Calculated properties

With GFN1-xTB (tight binding), we obtain for δ′-Ti2N (I41/amd) a V/N of 12.2 Å3/atom. Measurements on it find a volume of 12.58 Å³/atom (diffraction). Calculations on CdI2-type MgBr2 (P-3m1) (+0.5% biaxial strain in the (0001) plane) with PET-MAD-S 1.6+D3(BJ) (machine-learned potential) yield a V/N of 26.4 Å3/atom. Calculations on 8H-silicon carbide (starting from P63mc structure 1) with GFN1-xTB (tight binding) yield a V/N of 11.3 Å3/atom. As measured, SiC (P63mc) has a volume of 10.34 Å³/atom (8-layer polytype, diffraction). With PET-OMat-S (machine-learned potential), we obtain for Li3Ge2 (P4/mbm) a V/N of 17.0 Å3/atom. Calculations on LuAlZr2O7 (Imma) with MACE-MPA-0 (machine-learned potential) yield a V/N of 12.4 Å3/atom. With GFN1-xTB (tight binding), we obtain for h-boron nitride (-3% equibiaxial strain in (0001)) a V/N of 8.7 Å3/atom. In the lab, unstrained BN (P63/mmc) shows a volume of 9.04 Å³/atom (diffraction). With DFT (PBEsol), we obtain for FeNiZnPb (P4mm) a V/N of 15.1 Å3/atom. With MACE-MPA-0 (machine-learned potential), we obtain for MnCoNi2 (R3m) a V/N of 11.7 Å3/atom.